Calculated properties

[PBE0@PBE] Al2GaLi3O6 (C2/m, monoclinic): calculated electronic band gap = 7.5 eV
[DFT (PBEsol)] Na3SbS4 (I-43m), (001) surface, 10.7 Å film: calculated electronic band gap = 2.0 eV
[HSE06@PBE] O4SiSn (C2221, orthorhombic), (110) surface plane, thickness t = 5.1 Å: calculated electronic band gap = 4.4 eV
[HSE06@PBE] wurtzite MgTe: calculated electronic band gap = 3.3 eV; vs measured: band gap = 3.49 eV (β, wurtzite, direct)
[HSE06@PBE] vacancy-ordered double perovskite Cl6Cs2Sn: calculated electronic band gap = 4.0 eV; vs measured: band gap = 3.9 eV (vacancy-ordered double perovskite)
[HSEsol] As3Ga2In2P (Cm, monoclinic): calculated electronic band gap = 0.7 eV
[PBE+D3(BJ)] In2SSe (R3m, rhombohedral), freestanding sheet, 1L nanosheet: calculated electronic band gap = 1.8 eV
[r²SCAN+rVV10] orthorhombic Ca2Sn, (001) surface plane, thickness t = 19.2 Å: calculated electronic band gap = 0.0 eV; vs measured: bulk Ca2Sn (PbCl2 type, Pnma): band gap = 0.9 eV
[DFT (PBEsol)] NaCl-type CHf, (001) surface plane, thickness t = 18.6 Å: calculated electronic band gap = 0.0 eV
[RPBE] Ag2KSbTe4 (I-42m, tetragonal), (100) surface plane, thickness t = 14.6 Å: calculated electronic band gap = 0.5 eV
[DFT (PBE)] FK3Te (R-3m, rhombohedral): calculated electronic band gap = 2.6 eV
[HSE06@PBE] Ag2S (Cmcm, orthorhombic), (010) surface plane, thickness t = 6.9 Å: calculated electronic band gap = 3.0 eV; vs measured: bulk Ag2S (P21/c): band gap = 1.06 eV
[DFT (PBE)] FeB-type HfSi, (001) surface plane, thickness t = 13.1 Å: calculated electronic band gap = 0.0 eV
[rSCAN] Ga2SeTe (R3m, rhombohedral), freestanding sheet, 3-layer slab: calculated electronic band gap = 1.0 eV; vs measured: GaTe0.5Se0.5 (alloy, monoclinic, C2/m): band gap = 1.8 eV (nanostructure, photoluminescence)
[vdW-DF-cx] AlCu, (11-20) film, about 8 Å thick, with Sn for the outermost Al: calculated electronic band gap = 0.0 eV
[DFT (PBE)] ferroelectric LiO3Ta: calculated electronic band gap = 3.7 eV; vs measured: band gap = 4.5 eV (UV absorption edge)
[hybrid DFT (HSE06)] ilmenite-type MgO3Sn (R-3, rhombohedral), (11-20) surface plane, thickness t = 8.0 Å: calculated electronic band gap = 2.8 eV; vs measured: MgO3Sn (phase not stated): optical gap = 3.38 eV (film, direct allowed, spray-deposited from 1:1 Mg:Sn solution, annealed at 500 C, Tauc plot)
[DFT (PBE)] B2 RuSc (Pm-3m, cubic), (110) surface plane, thickness t = 13.6 Å: calculated electronic band gap = 0.0 eV
[hybrid DFT (HSE06)] In2N4ScY (Pmm2, orthorhombic): calculated electronic band gap = 2.4 eV
[PBE+D3] GaIn2P3 (I-4m2, tetragonal), (100) surface plane, thickness t = 8.2 Å: calculated electronic band gap = 1.3 eV
[HSEsol] PbBiFeTiO6 (Imm2): calculated electronic band gap = 2.5 eV
[DFT (PBEsol)] CoGeNiSi (Pmc21, orthorhombic), (010) surface plane, thickness t = 17.7 Å: calculated electronic band gap = 0.0 eV
[HSE06@PBE] zinc-blende MgSe (F-43m, cubic), (110) surface plane, thickness t = 6.3 Å: calculated electronic band gap = 3.5 eV; vs measured: bulk MgSe (zinc blende, F-43m): band gap = 4.05 eV (300 K)
[DFT (PBEsol)] Ag3Li (I4/mmm, tetragonal), (100) surface plane, thickness t = 6.0 Å: calculated electronic band gap = 0.0 eV
[PBE+D3] SrCa3O4 (C2/m), (010) surface, 5.2 Å film: calculated electronic band gap = 1.4 eV
[DFT-LDA] GeSiW (P3212, trigonal): calculated electronic band gap = 0.0 eV
[DFT-LDA] NiZnSn2 (P-3m1), (11-20) surface, 4.2 Å film: calculated electronic band gap = 0.0 eV
[rev-vdW-DF2] Br6CdNi2 (C2/m, monoclinic), freestanding sheet, 1L nanosheet: calculated electronic band gap = 0.8 eV
[hybrid DFT (HSE06)] N2OSi2 (Cmc21, orthorhombic): calculated electronic band gap = 6.4 eV
[HSE06@PBE] scheelite-type PbWO4 (I41/a), (001) surface, 12.3 Å film: calculated electronic band gap = 4.7 eV; vs measured: bulk PbWO4 (scheelite, I41/a): band gap = 3.9 eV
[HSE03] InN5Sc4 (I4/mmm, tetragonal): calculated electronic band gap = 1.1 eV
[DFT (PBE)] Mg2O3Zn (Immm, orthorhombic), (001) surface plane, thickness t = 4.5 Å: calculated electronic band gap = 0.4 eV